crystal; symmetry; method; remark; result; measured
FePd₃; I4/mmm, no. 139; r²SCAN; -; "maximum local moment m_max 3.52 μ_B; spontaneous magnetization 0.85 T; Fermi-level spin polarization magnitude 33 %; energy change from FM to the most stable non-FM ordering 124 meV per magnetic atom"; FePd3 (Pm-3m): ordered moment 3 μB (for Fe, neutron diffraction), saturation moment per atom 1.147 μB (experimental moment per unit cell)
Ni₂Cu₄C; P3̄m1, no. 164; r²SCAN; the magnetic order is undecided; "maximum local moment m_max 0.81 μ_B; spontaneous magnetization 0.00 T; Fermi-level spin polarization magnitude 0.00 %; energy change from FM to the most stable non-FM ordering -1 meV per magnetic atom"; -
LiBa2WO6; Fm-3m; r²SCAN; -; "maximum local moment m_max 0.17 μ_B; spontaneous magnetization 0.08 T; energy change from FM to the most stable non-FM ordering 10 meV per magnetic atom"; -
Fe4Ir3Al; Immm; r²SCAN; -; "maximum local moment m_max 3.24 μ_B; spontaneous magnetization 1.58 T; Fermi-level spin polarization magnitude 17 %; energy change from FM to the most stable non-FM ordering 34 meV per magnetic atom"; -
TlRh₃O₆; Cmcm, no. 63; r²SCAN; the magnetic order is undecided; "maximum local moment m_max 0.09 μ_B; spontaneous magnetization 0.04 T; Fermi-level spin polarization magnitude 40 %; energy change from FM to the most stable non-FM ordering 2 meV per magnetic atom"; -
Al₁₆Ti₇OsO₄₀; Pmm2, no. 25; HSE06; the magnetic order is undecided; "maximum local moment m_max 0.97 μ_B; spontaneous magnetization 0.04 T"; -
Cu₄As₇TeO₂₄; C2, no. 5; r²SCAN; the magnetic order is undecided; "maximum local moment m_max 0.64 μ_B; spontaneous magnetization 0.09 T; Fermi-level spin polarization magnitude 100 %; energy change from FM to the most stable non-FM ordering 2 meV per magnetic atom"; -
Mg2Ni2Ta2O9; P3c1; r2SCAN+U; -; "maximum local moment m_max 1.70 μ_B; spontaneous magnetization 0.00 T; energy change from FM to the most stable non-FM ordering -5 meV per magnetic atom"; -
Na₂Ti₅O₁₀; P2/m, no. 10; r²SCAN; -; "maximum local moment m_max 0.32 μ_B; spontaneous magnetization 0.00 T; Fermi-level spin polarization magnitude 0.00 %; energy change from FM to the most stable non-FM ordering -10 meV per magnetic atom"; -
V₁₄Mo₁₄O₇₆Te; P1, no. 1; r2SCAN+rVV10; the magnetic order is undecided; "maximum local moment m_max 0.62 μ_B; spontaneous magnetization 0.03 T"; -
MnRuTe4; P2/m; r²SCAN; -; "maximum local moment m_max 4.07 μ_B; spontaneous magnetization 0.00 T; Fermi-level spin polarization magnitude 0.00 %; energy change from FM to the most stable non-FM ordering -34 meV per magnetic atom"; -
Rb₂CoSe₂; Ibam, no. 72; r2SCAN+rVV10; -; "maximum local moment m_max 2.30 μ_B; spontaneous magnetization 0.00 T; energy change from FM to the most stable non-FM ordering -100 meV per magnetic atom"; -
FeNiAl₂; P4/mmm, no. 123; r²SCAN; -; "maximum local moment m_max 1.75 μ_B; spontaneous magnetization 0.00 T; Fermi-level spin polarization magnitude 0.00 %; energy change from FM to the most stable non-FM ordering -140 meV per magnetic atom"; -
Mg₄Ni₃Ga₂O₁₀; P1̄, no. 2; HSE06; -; "maximum local moment m_max 1.69 μ_B; spontaneous magnetization 0.00 T; energy change from FM to the most stable non-FM ordering -1 meV per magnetic atom"; -
Cs4Au3; R-3m; vdW-DF-cx; the magnetic order is undecided; "maximum local moment m_max 0.03 μ_B; spontaneous magnetization 0.02 T; Fermi-level spin polarization magnitude 5 %"; -
Y₂AlCr₂F₁₅; R3̄, no. 148; r²SCAN; the magnetic order is undecided; "maximum local moment m_max 2.40 μ_B; spontaneous magnetization 0.00 T; energy change from FM to the most stable non-FM ordering -11 meV per magnetic atom"; -
Sr₄MnTiO₈; Cmmm, no. 65; r2SCAN+U; -; "maximum local moment m_max 2.56 μ_B; spontaneous magnetization 0.00 T; energy change from FM to the most stable non-FM ordering -9 meV per magnetic atom"; -
NiGe(BO₃)₂; R3̄, no. 148; r2SCAN+U; the magnetic order is undecided; "maximum local moment m_max 1.74 μ_B; spontaneous magnetization 0.27 T; energy change from FM to the most stable non-FM ordering 0.0 meV per magnetic atom"; -
Mn₂GeS₄; I4̄, no. 82; r²SCAN; -; "maximum local moment m_max 4.13 μ_B; spontaneous magnetization 0.00 T; energy change from FM to the most stable non-FM ordering -119 meV per magnetic atom"; Mn2GeS4 (orthorhombic, Pnma): ordered moment 4.7 μB (for Mn, 4.2 K)
Fe₄Co₃Si; R3̄m, no. 166; r²SCAN; -; "maximum local moment m_max 2.96 μ_B; spontaneous magnetization 1.97 T; Fermi-level spin polarization magnitude 7 %; energy change from FM to the most stable non-FM ordering 183 meV per magnetic atom"; -
Fe₂Pd₅Pt₂; C2/m, no. 12; r²SCAN; -; "maximum local moment m_max 3.52 μ_B; spontaneous magnetization 0.83 T; Fermi-level spin polarization magnitude 43 %; energy change from FM to the most stable non-FM ordering 63 meV per magnetic atom"; -
In11CrW12O48; Fmmm; r2SCAN+U; -; "maximum local moment m_max 2.51 μ_B; spontaneous magnetization 0.20 T; energy change from FM to the most stable non-FM ordering 2 meV per magnetic atom"; -
AgCrSe2; R3m; r²SCAN; the magnetic order is undecided; "maximum local moment m_max 2.93 μ_B; spontaneous magnetization 0.41 T; energy change from FM to the most stable non-FM ordering -2 meV per magnetic atom"; ordered moment 2.7 μB (for Cr, neutron diffraction), saturation moment per atom 0.7 μB (hexagonal delafossite-type, polar R3m, single crystal, in a saturating field, pulsed-field magnetization)
CsPd₂Rh₂O₈; P2₁/m, no. 11; r²SCAN; the magnetic order is undecided; "maximum local moment m_max 0.27 μ_B; spontaneous magnetization 0.05 T; Fermi-level spin polarization magnitude 98 %; energy change from FM to the most stable non-FM ordering 0.0 meV per magnetic atom"; -
Ba₃GeO; R3̄, no. 148; r²SCAN; the magnetic order is undecided; "maximum local moment m_max 0.21 μ_B; spontaneous magnetization 0.00 T; Fermi-level spin polarization magnitude 0.00 %; energy change from FM to the most stable non-FM ordering -1 meV per magnetic atom"; -
FePO4; P-1; r2SCAN+U+rVV10; -; "maximum local moment m_max 3.90 μ_B; spontaneous magnetization 0.00 T; energy change from FM to the most stable non-FM ordering -22 meV per magnetic atom"; FePO4 (Pnma): ordered moment 4.15 μB (for Fe, at 2 K, by neutron diffraction, on a powder)
Ru₉Al₇; Pm3̄m, no. 221; r²SCAN; -; "maximum local moment m_max 1.40 μ_B; spontaneous magnetization 0.00 T; Fermi-level spin polarization magnitude 0.00 %; energy change from FM to the most stable non-FM ordering -57 meV per magnetic atom"; -
SrLa₂Ge₂Si; Cmcm, no. 63; r²SCAN; -; "maximum local moment m_max 0.09 μ_B; spontaneous magnetization 0.00 T; Fermi-level spin polarization magnitude 0.00 %; energy change from FM to the most stable non-FM ordering -6 meV per magnetic atom"; -
Bi₃RuNb₁₂O₃₆; Pm, no. 6; r²SCAN; the magnetic order is undecided; "maximum local moment m_max 3.36 μ_B; spontaneous magnetization 0.09 T; energy change from FM to the most stable non-FM ordering 0.0 meV per magnetic atom"; -
KTi₅O₈; Cm, no. 8; r²SCAN; -; "maximum local moment m_max 0.65 μ_B; spontaneous magnetization 0.14 T; Fermi-level spin polarization magnitude 97 %"; -
Ni3Pt7B; Amm2; r²SCAN; the magnetic order is undecided; "maximum local moment m_max 1.08 μ_B; spontaneous magnetization 0.00 T; Fermi-level spin polarization magnitude 0.00 %; energy change from FM to the most stable non-FM ordering -1 meV per magnetic atom"; -
Cs₆Cu₃FeTa₂Se₄S₈; Fddd, no. 70; r²SCAN; -; "maximum local moment m_max 2.90 μ_B; spontaneous magnetization 0.05 T; Fermi-level spin polarization magnitude 100 %; energy change from FM to the most stable non-FM ordering 11 meV per magnetic atom"; -